First-principles data

hcp Cd (space group P63/mmc), -1.5% biaxial strain in the (10-10) plane by PBEsol -> computed band gap 0.0 eV; vs observed: unstrained Cd (P63/mmc): band gap 0 eV (a metal, no gap)
GaBAs₂ (space group No. 160), -0.75% biaxial strain in the (0001) plane by revPBE (remark: doubtful: the gap is so narrow that the bands may be crossed or inverted) -> computed band gap 0.1 eV
VTiC (space group No. 160) by PW91 -> density of states within about 0.2 eV of the Fermi energy 0.863 states/eV per atom, average band velocity magnitude at EF 2.731 10⁵ m/s
half-Heusler ScNiSb, +1% biaxial strain in the (111) plane by PBEsol (remark: doubtful: the gap is so narrow that the bands may be inverted) -> average electron effective mass 0.82 m₀
HfAl₂ (space group No. 191) by PW91 (remark: doubtful) -> density of states within about 0.2 eV of the Fermi energy 0.477 states/eV per atom
AlBPSb (space group P3m1) by PET-MAD-S 1.6 (machine-learned potential) -> ΔEf -0.2 eV atom⁻¹
TiWRuC (space group No. 187) by r2SCAN -> density of states within about 0.2 eV of the Fermi energy 0.485 states/eV per atom
strontium nitride bromide (Sr₂NBr) (space group No. 166) by PBEsol -> static refractive index n(0) averaged over directions 2.268
TiW₂ (space group No. 139) by r2SCAN -> direction-averaged ρλ 7.079 10⁻¹⁶ Ω m², ρ0λ within the basal plane 5.762 10⁻¹⁶ Ω m², ρλ along the c-axis 13.05 10⁻¹⁶ Ω m², VRH Poisson's ratio 0.400, aggregate compressional wave velocity VP 4.446 km s⁻¹, vt (polycrystal) 1.815 km s⁻¹
YScAlN3 (space group P3m1), -1% biaxial strain in the (0001) plane by PBEsol -> incompressibility 216 GPa
wurtzite zinc monoxide (space group No. 186), +0.5% biaxial strain in the (0001) plane by PBEsol -> strain along the (0001) plane normal -0.516 %
Sn2GeSi (space group P-4m2), +3.6% biaxial strain in the (001) plane by PBEsol -> incompressibility 47 GPa